Simulation summary

Task: estimate the PBEsol result for rocksalt CaO (-2.4% biaxial strain parallel to (110)).
Answer: cell volume per atom 13 Å³ per atom
Measurements on unstrained CaO (Fm-3m) find a volume of 13.97 Å³/atom (293 K, diffraction).

Task: estimate the r²SCAN result for La4SbAs2Te (P2/m).
Answer: cell volume per atom 32 Å³ per atom